compound; symmetry; case; method; remark; result; measured
Mg2O; P-3m1; -; DFT-r2SCAN; -; energy of formation -2.0 eV per atom; -
Sn2IrO6; P2_1/c; -; r²SCAN+rVV10; -; net moment 0.0 μB per atom; -
LuCuO3; Pnma; -; r²SCAN+U; -; calculated least direct gap 0.61 eV; -
LiTi2VN4; R-3m; -; DFT-r2SCAN; -; net moment 0.0 μB per atom; -
NaAlV3O8; R-3m; -; r²SCAN+U; -; net moment 0.0 μB per atom; -
FeBi3; Pnma; (302) slab; r²SCAN+rVV10; -; surface energy 0.3 J/m²; -
Al2GeSb2; Imm2; -; r²SCAN+rVV10; -; "density 4.41 g/cm³; energy above competing phases 49 meV/atom; cohesive energy 3.57 eV/atom"; -
Bi3O4; P-1; -; r²SCAN+rVV10; -; calculated band gap 0.8 eV; -
Ca2MnAl3; R-3m; -; DFT-r2SCAN; -; volume 21 Å³ per atom; -
Ba8Mn8O21; C2; -; DFT-r2SCAN; -; "largest altermagnetic splitting 0.33 eV; mean altermagnetic splitting 0.035 eV; lead of the best altermagnetic order over the best other 4.0 meV per magnetic atom"; -
Zn2Ga3Ge5; P2/c; -; DFT-r2SCAN; -; "density 5.90 g/cm³; energy above competing phases 53 meV/atom; cohesive energy 3.03 eV/atom; states at Fermi level 0.18 per eV per atom"; -
chalcopyrite ZnGeAs2; I-42d; -; DFT-r2SCAN; -; "density 5.30 g/cm³; energy above competing phases -61 meV/atom; cohesive energy 3.00 eV/atom"; density 5.32 g/cm³ (chalcopyrite)
Zn2ZrTiTe6; Pmn2_1; -; r²SCAN+rVV10; -; energy of formation -0.7 eV per atom; -
RaBa2HfO5; P4mm; -; DFT-r2SCAN; -; energy of formation -3.2 eV per atom; -
Ta4Si; C2/m; -; DFT-r2SCAN; -; energy of formation -0.3 eV per atom; -
Sc2Re; Pm; -; DFT-r2SCAN; -; "density 7.23 g/cm³; energy above competing phases 49 meV/atom; cohesive energy 5.34 eV/atom; states at Fermi level 0.76 per eV per atom"; -
Bi2WO7; I4mm; -; r²SCAN+rVV10; -; energy of formation -1.4 eV per atom; -
Cu2SiO3; P2_1; -; DFT-r2SCAN; -; net moment 0.0 μB per atom; -
CuCoCr2Te6; P3m1; -; DFT-r2SCAN; -; energy of formation -0.3 eV per atom; -
ScNbO3; Pbca; -; DFT-r2SCAN; -; volume 12 Å³ per atom; -
MgCdGe2P4; Pc; -; HSE06, with r²SCAN's spin-orbit correction; -; calculated band gap in the cell 2.02 eV; -
TiMoCo2Ge2; Pmn2_1; -; r²SCAN+rVV10; the magnetic order is undecided; net moment 0.0 μB per atom; -
Bi2O3; R3m; -; a learned potential, harmonic, on a structure that the potential relaxed and DFT didn't; -; "lowest optical phonon at Γ (negative if imaginary) by a learned potential 67 cm⁻¹; highest phonon at Γ without the LO shift by a learned potential 553 cm⁻¹; lowest phonon among the waves that double the cell (negative if imaginary) by a learned potential -42 cm⁻¹; most imaginary phonon (negative, or 0 if there is none) by a learned potential -42 cm⁻¹; top of the phonon spectrum by a learned potential 647 cm⁻¹"; -
FeNi2Bi; Pmna; -; r²SCAN+rVV10; -; volume 17 Å³ per atom; -
Ba2CuTe3; P-4m2; -; DFT-r2SCAN; -; energy of formation -1.3 eV per atom; -
CaBe5P4; R3m; (10-10) slab; DFT-r2SCAN; may be polar; surface energy 0.7 J/m²; -
c-BN; -; -; r²SCAN+rVV10; -; bulk modulus 395 GPa; bulk modulus 400 GPa (zinc blende, Brillouin scattering)
Al4CON2; Pmn2_1; -; DFT-HSE06; -; calculated band gap 4.6 eV; -
CoPt2IrTe6; P2/m; -; r²SCAN+rVV10; -; energy of formation -0.3 eV per atom; -
KV3O8; P21/m; -; r²SCAN+rVV10; -; "shear modulus 28 GPa; Young's modulus 72 GPa"; -
NaMgAlIrO6; R3; -; r²SCAN+rVV10; -; "density 6.04 g/cm³; energy above competing phases 91 meV/atom; cohesive energy 5.13 eV/atom"; -
SrGa2BiAs; C2/m; -; r²SCAN+rVV10; -; volume 27 Å³ per atom; -